DFT results

the zirconium ruthenium phosphide ZrRuP2 (Pnma) was studied in PET-MAD, harmonic, on a structure that the potential relaxed and DFT didn't, where its wavenumber of the lowest-lying q = 0 optical phonon computed with an ML potential (negative for an unstable mode) equals 98 cm⁻¹, its ω_max(Γ) (MLIP, no LO-TO splitting) equals 449 cm⁻¹, its minimum phonon frequency over cell-doubling q-points with a machine-learned interatomic potential (negative values denote imaginary frequencies) equals 58 cm⁻¹, its largest imaginary phonon frequency from a machine-learning potential (given as negative, 0 if none) equals 0 cm⁻¹, its highest phonon frequency from a machine-learned interatomic potential equals 449 cm⁻¹ and its ⟨ωph⟩ (ML potential) equals 260 cm⁻¹.
Within PBEsol, Sc3Zr3NiSb2 (P-62m) is found to have an atomic volume of 21.0 Å³ per atom.
Ta2O7C (P1) was studied in r2SCAN+rVV10, where its formation enthalpy equals -2.50 eV/atom.
Within r2SCAN+U, Cr12O17 (C2) is found to have a formation enthalpy of -2.26 eV/atom.
Within r2SCAN, the strontium cobalt niobium nitride Sr3CoNbN4 (P2_1/c) is found to have a mass density of 4.92 g cm⁻³, an energy relative to competing phases of 26 meV atom⁻¹ and a cohesive energy of 5.00 eV/atom.
TaVSbTe6 (P2) was studied in r2SCAN+rVV10, where its atomic volume equals 29.3 Å³ per atom.
Within r2SCAN, the (107) face of Fe3Ni4 intermetallic (I4/mmm) is found to have a workfunction of 4.79 eV.
cobalt sesquioxide (I-4m2) was studied in derived from the RPA on the spins' coupling (on r2SCAN+U's orbitals), where its ΔE_RPA = E(FM) − E(lowest antiparallel order) equals 373 meV per magnetic atom.
RuCrSbO7 (P1) was studied in r2SCAN+U+rVV10 (remark: the magnetic order is undecided), where its magnetization M equals 0.07 μB/atom.
Within r2SCAN, the strontium tantalum copper arsenide SrTaCu2As3 (Pnma) is found to have a magnetization M of 0.00 μB/atom.
Within r2SCAN+D4, arsenic(III) selenide (Pnma) is found to have an atomic volume of 25.2 Å³ per atom. Experimentally, As2Se3 (P21/c) has a volume of 25.93 Å³/atom (diffraction).
Cr2SiOSe4 (P-1) was studied in r2SCAN+rVV10 (remark: the magnetic order is undecided), where its magnetization M equals 0.75 μB/atom.